Simulation summary

Within DFT (PBEsol), an isolated sheet of 3R-NbSe2 (space group R3m) (1 monolayer) is found to have a workfunction of 5.56 eV. In experiments on NbSe2 (P63/mmc), the work function is 5.9 eV.
the CuZn(11-20) surface (space group R-3m) (slab thickness = 6.6 Å) was studied in PBE+D3, where its workfunction equals 4.23 eV.